Calculated properties

| Compound | Space group | Case | Method | Remark | top zone-centre optical mode [cm-1] | observed |
|---|---|---|---|---|---|---|
| B2AsP | P-4m2 | - | DFT-r2SCAN | without LO-TO splitting | 767 | - |
| ordered Si0.5Ge0.5 | P3m1 | under 3 GPa | DFT (LDA) | without LO-TO splitting | 430 | Si0.5Ge0.5 (diamond-type random alloy, Fd-3m): highest zone-centre phonon 490 cm⁻¹ (film, 300 K, Raman scattering) |
| NaLiTe | F-43m | - | PET-MAD-S 1.6 (machine-learned potential) | without LO-TO splitting | 215 | - |
| TiRu2Pt2Al3 | P4mm | - | MACE-MPA-0 (machine-learned potential) | without LO-TO splitting | 348 | - |
| LuCoZn | Imma | on the lattice of ScCoZn | PET-OMat-S (machine-learned potential) | without LO-TO splitting | 313 | - |
| GeSi2 | P-3m1 | under 1 GPa | DFT-r2SCAN | without LO-TO splitting | 502 | - |
| orthorhombic ZrMo2O8 | - | (001) in-plane biaxial strain of +1.6%, no out-of-plane cell relaxation | DFT-r2SCAN | without LO-TO splitting | 1013 | - |
| LiYPtSn | F-43m | - | DFT-PBEsol | without LO-TO splitting | 333 | - |